Calculated properties

* MnFeP2Te6, two-dimensional crystal: PBE (remark: doubtful) calculated band gap 0.00 eV
* cubic LaSnAlTiO6 (F-43m, cubic): HSEsol calculated band gap 3.10 eV
* RbFeTe2 (C2/c), +1.5% biaxial strain in the (100) plane: HSE06 calculated band gap 1.42 eV
* KCrO2 (C2/m): PBEsol+U calculated band gap 2.87 eV
* orthorhombic Fe3CoPt3Ni5 (Pmmm, orthorhombic): LDA calculated band gap 0.00 eV
* La2AgInSb4 (P-4m2), at 1.5 GPa: PBEsol calculated band gap 0.00 eV
* chalcopyrite CuGaSe2 (I-42d), -1% uniaxial strain along [001]: PBEsol (remark: doubtful: the gap is so narrow that the bands may be crossed or inverted) calculated band gap 0.12 eV [measured: unstrained CuGaSe2 (chalcopyrite, I-42d): band gap = 1.63 eV (298 K, one of two listed values)]
* rhombohedral ZrSiC2 (R3m, rhombohedral), +3.6% isotropic strain within the (0001) plane: PBE+SOC calculated band gap 1.14 eV
* monoclinic Ru2GeSi (P21, monoclinic), +3% uniaxial deformation along [100]: HSEsol (remark: doubtful: the step to a band edge, which was taken from another method's bands, may not hold here) calculated band gap 0.41 eV [measured: unstrained RuSi0.5Ge0.5 (alloy, P213): band gap = 0.2 eV (electrical transport)]
* ScGaAl2N4 (P-42m): WC calculated band gap 2.96 eV
* hexagonal WMoSe4 (P-6m2, hexagonal), -2.4% isotropic strain within the (0001) plane: GFN1-xTB (tight binding) (remark: doubtful: it relaxed to a cell whose proportions differ from the given one's by over 8%) calculated band gap 1.13 eV [measured: Mo0.5W0.5Se2 (monolayer, P63/mmc): optical gap = 1.63 eV (monolayer, 12 K, photoluminescence)]
* trigonal CdZnSe2 (P3m1, trigonal): B3PW91 calculated band gap 1.91 eV [measured: CdZnSe2 (alloy, F-43m): band gap = 2.1 eV (experimental value quoted from Adachi's 2009 compilation)]